Computed values

WC run on HfIr (space group No. 123) finished: near-Fermi-level density of states (DOS, window half-width ≈ 0.2 eV) = 0.761 states/eV per atom, average electron speed at the Fermi level = 5.061 10⁵ m/s
HISS run on silver aluminium selenide (AgAlSe2) (space group No. 166) finished: calculated minimum direct band gap = 2.661 eV; vs experimental value: AgAlSe2 (I-42d): band gap = 2.5 eV
r2SCAN run on Cd2Zn3S2Se3 (space group No. 44), -2.25% uniaxial strain along [010], other dimensions held (remark: without LO-TO splitting) finished: ω_max(Γ) = 311 cm⁻¹
PBEsol run on Ru2Ni2GeSi (space group No. 99) finished: lowest ω_opt(Γ) (< 0 if imaginary) = 111.9 cm⁻¹
r2SCAN run on Zr3Nb3Ir2 (space group No. 155), on the lattice of Ti3Nb3Ir2 finished: calculated band gap = 0.00 eV
PBEsol run on MgHf2Au3 (space group No. 123) finished: bulk modulus K = 118 GPa
vdW-DF2 run on Ti5Pd3 (space group No. 123) finished: atomic volume = 17.1 Å³/atom
SCAN run on Ta5ZrCN2 (space group No. 156) finished: atomic volume = 13.7 Å³/atom
EAM (force field) run on D022 TaAl3 (space group I4/mmm), +2% biaxial strain in the (001) plane finished: atomic volume = 16.9 Å³/atom; vs experimental value: unstrained TaAl3 (I4/mmm): volume = 15.75 Å³/atom (293 K, diffraction)
PBEsol+SOC run on calcium thioaluminate (CaAl2S4) (space group No. 97) finished: polycrystalline shear modulus in the Voigt-Reuss-Hill approximation = 25.71 GPa, Hill-averaged Young's modulus = 64.49 GPa, C11 = 60.30 GPa, C12 = 31.39 GPa, C13 = 20.45 GPa
SCAN run on CoZn2Al6 (space group P-62m) finished: atomic volume = 14.6 Å³/atom
r2SCAN run on TiTaVC2 (space group C2) finished: atomic volume = 12.0 Å³/atom
PET-OMAD-S (machine-learned potential) run on ZrIn2Ga (space group No. 123) finished: lowest ω_opt(Γ) (< 0 if imaginary) = 108.3 cm⁻¹
PET-OMAD-S (machine-learned potential) run on TiSiP2 (space group Pm) finished: polycrystalline shear modulus in the Voigt-Reuss-Hill approximation = 71.93 GPa, Hill-averaged Young's modulus = 181.3 GPa, polycrystalline Poisson's ratio ν (Hill average) = 0.260, aggregate compressional wave velocity VP = 7.507 km/s, transverse wave speed cT in a polycrystalline solid = 4.275 km/s, elastic-constant Debye temperature TD = 579.6 K
PET-OMat-S+D3(BJ) (machine-learned potential) run on Cd3Se2S (space group Cmc21) finished: atomic volume = 27.5 Å³/atom
PET-OMAD-S (machine-learned potential) run on MgRhZn (space group No. 38), +3% biaxial strain in the (100) plane, other dimensions held finished: strain energy per atom = 20.73 meV atom⁻¹, mean in-plane stress (negative in compression) = 7.108 GPa